First-principles data

Calculations on calcium indium nitride (CaIn$_{5}$N$_{2}$) (R-3m) with r²SCAN+rVV10 yield an enthalpy of formation of -0.4 eV per atom.
With DFT (r2SCAN), we obtain for scandium ruthenium carbide (Sc$_{2}$Ru$_{6}$C) (Fm-3m) a spectrally averaged (700–1350 nm) volume-normalised absorption of a small nanosphere in water of 4.0 μm² per μm³ and a spectrally averaged (400–700 nm) volume-normalised absorption of a small nanosphere in water of 12.8 μm² per μm³.
Calculations on thallium niobium iodide (TlNbI$_{6}$) (R-3) with derived from perturbation theory for the dielectric response (r²SCAN) yield a largest principal refractive index of 3.32 and a maximum principal-axis Born charge Z* for Nb of 10.20 e.
Calculations on Cs$_{2}$TiGe$_{3}$O$_{9}$ (P6$_{3}$/m) with r²SCAN+rVV10 yield a crystal density of 4.85 g cm⁻³, a formation energy with respect to competing phases of -22 meV per atom and an atomisation energy per atom of 5.23 eV per atom.
Calculations on RbGa(SeO$_{4}$)$_{2}$ (P321) with r²SCAN, of the electrons alone, at long wavelengths yield an optical index n of 1.660 and a birefringence of 0.041.
With DFT (LDA), we obtain for copper rhodium oxide (CuRhO$_{2}$) (R-3m) an average volume per atom of 11 Å^3/atom. Experiment gives it a volume of 11.71 Å³/atom (diffraction).
With r²SCAN, of the electrons alone, at long wavelengths, we obtain for K$_{2}$SiH$_{6}$ (P6$_{3}$mc) an optical index n of 1.719 and a birefringence of 0.036.
With DD-r²SCANH with spin-orbit coupling, we obtain for NbMoO5(OH) (P21) a calculated energy gap of 4.4 eV.
Calculations on Na2HgSn (P63/mmc) with DFT (r2SCAN) yield a modulus of elasticity in shear of 19 GPa and an E-modulus of 46 GPa.
With DFT (r2SCAN), we obtain for intermetallic YbPdSn$_{2}$ (Cmcm) an average volume per atom of 23 Å^3/atom. When YbPdSn2 (Cmcm) is measured, the volume is 22.63 Å³/atom (diffraction).
With DFT (r2SCAN), we obtain for beryllium oxide (BeO) (I4/m) an enthalpy of formation of -2.9 eV per atom. Experiment gives BeO (bromellite, P63mc) a formation enthalpy of -609.4 kJ/mol, or -3.158 eV/atom (298.15 K).
With r²SCAN+D4, we obtain for silver copper tungsten selenide (AgCuWSe$_{4}$) (I222) a crystal density of 6.27 g cm⁻³ and a formation energy with respect to competing phases of 36 meV per atom.
Calculations on thallium hafnium chloride (Tl$_{2}$HfCl$_{6}$) (Fm-3m) with DFT (r2SCAN) yield a frequency of the highest optical mode at q = 0 neglecting LO–TO splitting of 339 cm-1.
Calculations on intermetallic Hg$_{3}$In (Pm-3m) with DFT (PBEsol) yield an enthalpy of formation of 0.0 eV per atom.
Calculations on barium calcium molybdenum oxide (Ba$_{3}$CaMoO$_{7}$) (Cmcm) with DFT (r2SCAN) yield a crystal density of 5.72 g cm⁻³ and an atomisation energy per atom of 5.73 eV per atom.
With r²SCAN+rVV10, we obtain for potassium niobium oxide (KNbO$_{2}$) (P6$_{3}$/mmc) an average volume per atom of 12 Å^3/atom.
Calculations on lithium strontium tin germanide (LiSrSnGe) (Cmcm) with phonons alone in PBEsol, at 300 K yield an electron mean free path λ (300 K) of 7.0 nm.
With DFT (r2SCAN), we obtain for chalcopyrite LiInS$_{2}$ an enthalpy of formation of -1.1 eV per atom.
Calculations on Hg2Ta3S6 (P-6m2) with r²SCAN, for the best-conducting or the mean polarisation yield a lowest plasmon energy (best-conducting or mean polarization) of 1.20 eV.
With r²SCAN+rVV10, we obtain for Li2RhIr (Pnma) an enthalpy of formation of -0.2 eV per atom.
Calculations on rubidium barium bismuth oxide (RbBa$_{3}$Bi$_{4}$O$_{12}$) (R32) with r²SCAN, for the best-conducting or the mean polarisation yield a lowest plasmon energy (best-conducting or mean polarization) of 1.75 eV.
Calculations on intermetallic Zr$_{3}$Sn (Pm-3m) with DFT (r2SCAN) yield a minimum over directions of the r2SCAN phonon-limited resistivity ρ at room temperature of 60.44 μΩ·cm, a ratio of the largest to the smallest principal resistivity calculated with r2SCAN of 1, an electrical resistivity due to phonon scattering at 77 K, calculated with Ziman's formula and the r2SCAN functional of 12.10 μΩ·cm, a r2SCAN phonon-limited TCR at room temperature of 0.35 % per K, a Drude relaxation time at room temperature (r2SCAN) of 4.8 fs and a Drude plasma frequency calculated with r2SCAN of 4.10 eV.
Calculations on UO3 (Pm-3m) with r²SCAN+rVV10 yield an ε$_{s}$ of 22.
Calculations on intermetallic Li$_{7}$SrIn (Amm2) with DFT (r2SCAN) yield a calculated energy gap of 0.0 eV.
With DFT (r2SCAN), we obtain for half-Heusler ScPtSb (F-43m) an average volume per atom of 21 Å^3/atom.
Calculations on Cs2PtHgCd (Immm) with DFT (PBEsol) yield a phonon-limited resistivity along the most conductive direction at room temperature of 17.60 μΩ·cm, a maximum-to-minimum directional resistivity ratio of 3.63, a Ziman resistivity ρ$_{e}$-ph at T = 77 K of 5.58 μΩ·cm, a temperature coefficient of resistivity (TCR) due to electron-phonon scattering at room temperature of 0.34 % per K, a Drude scattering time τ at room temperature of 11.9 fs and a DFT-PBEsol intraband plasma frequency of 4.20 eV.
Calculations on BiSbAs (P3m1) with r²SCAN, intrinsic part, bands filled at 300 K yield a r2SCAN SHC of 551 ħ/e S/cm and a r2SCAN spin Hall conductivity with spin polarization parallel to the spin current of 243 ħ/e S/cm.
With r²SCAN+rVV10, we obtain for lithium silver telluride (LiAgTe) (P4/nmm) a crystal density of 5.77 g cm⁻³, a formation energy with respect to competing phases of 37 meV per atom and an atomisation energy per atom of 3.02 eV per atom.
Calculations on Ag$_{2}$GeS$_{3}$ (Cmc2$_{1}$) with hybrid DFT (HSE06) yield a net magnetization of 0.0 μB per atom.
Calculations on FrGeCl$_{3}$ (Cmc2$_{1}$) with hybrid DFT (HSE06) yield a calculated direct band gap of 2.54 eV.
Calculations on RaAc$_{2}$Sn$_{2}$GeO$_{10}$ (P4/mmm) with hybrid DFT (HSE06) yield a calculated energy gap of 3.5 eV.
With DFT (r2SCAN), we obtain for ruthenium aluminum boride (Ru$_{3}$Al$_{2}$B$_{2}$) (Cmmm) an average volume per atom of 11 Å^3/atom.